rVV10 gives H (Pa-3) (at 4 GPa) (remark: doubtful: two programs disagree under rVV10) an average volume per atom of 6 A^3/atom.
DFT-PBEsol predicts that ScIn4N5 (I-4m2) has an average volume per atom of 15 A^3/atom.
DFT (LDA) predicts that NbPd5Zn (P4/mmm, No. 123) has an average volume per atom of 15 A^3/atom.
PET-OMAD-S (machine-learned potential) predicts that PdTe5 (P2/m, No. 10) has an average volume per atom of 27 A^3/atom.
LAK gives VIrGe (F-43m, No. 216) an average volume per atom of 17 A^3/atom.
DFT-PBEsol gives Ti3NbRu4 (P4/mmm, No. 123) an average volume per atom of 14 A^3/atom.
GFN1-xTB (tight binding) predicts that Ge7Sn (Cm, No. 8) has an average volume per atom of 25 A^3/atom.
DFT-PBEsol predicts that NbPt2 (Immm, No. 71) (+2% strain applied along the [010] axis) has an average volume per atom of 16 A^3/atom. Experiment gives unstrained NbPt2 (Immm) a volume of 15.60 Å³/atom (diffraction).
SevenNet-0 (machine-learned potential) predicts that FeNi7 (Fm-3m) has an average volume per atom of 11 A^3/atom.
PET-MAD-S 1.6 (machine-learned potential) predicts that In3Al2P3As2 (Imm2) (+2% biaxial strain in the (001) plane) has an average volume per atom of 25 A^3/atom.
DFT-r2SCAN predicts that BaIrGeO6 (P312, No. 149) (remark: not the ground state) has an average volume per atom of 15 A^3/atom.
DFT-PBEsol gives Sr2SiO4 (Fddd) an average volume per atom of 15 A^3/atom.
DFT-PBEsol predicts that Rb2NaP (P63/mmc) (-0.75% biaxial strain in the (0001) plane) has an average volume per atom of 33 A^3/atom.
SevenNet-l3i5 (machine-learned potential) gives VRh (Cmmm, No. 65) an average volume per atom of 14 A^3/atom. Experiment gives VRh (P4/mmm) a volume of 13.58 Å³/atom (diffraction).
DFT-HSE06 predicts that gold(III) phosphate (AuPO4) (I-4, No. 82) has an average volume per atom of 13 A^3/atom.
PET-MAD-S 1.6 (machine-learned potential) predicts that V2WSi6 (C222, No. 21) has an average volume per atom of 13 A^3/atom.
DFT-r2SCAN predicts that Cs2NaCdF6 (Fm-3m) (+2.4% biaxial strain in the (001) plane) has an average volume per atom of 18 A^3/atom.
DFT (LDA) gives cotunnite hafnium(IV) oxide (Pnma, No. 62) (biaxially strained by -1.2% in the (001) plane) an average volume per atom of 9 A^3/atom. In the lab, unstrained HfO2 (P21/c) shows a volume of 11.53 Å³/atom (diffraction).
PET-MAD-S 1.6 (machine-learned potential) gives Al3AsSb2 (P3m1, No. 156) an average volume per atom of 27 A^3/atom.
DFT-HSE06 predicts that beta-cristobalite silicon(IV) oxide (I-42d, No. 122) has an average volume per atom of 15 A^3/atom. In experiments on SiO2 (P3221), the volume is 12.55 Å³/atom (diffraction).
OFR2 predicts that D022 VAl3 (I4/mmm) has an average volume per atom of 14 A^3/atom.
SCAN gives SnSiGe2 (P-4m2, No. 115) (biaxially strained by -0.75% in the (001) plane) an average volume per atom of 25 A^3/atom.
MEAM (force field) predicts that moissanite-6H (carborundum) (biaxially strained by +1.6% in the (0001) plane) has an average volume per atom of 11 A^3/atom. Experimentally, unstrained SiC (6-layer polytype, P63mc) has a volume of 10.36 Å³/atom (diffraction).
DFT-r2SCAN gives InGa4As2Sb3 (R3m) (-1.5% uniaxial strain along [0001]) an average volume per atom of 27 A^3/atom.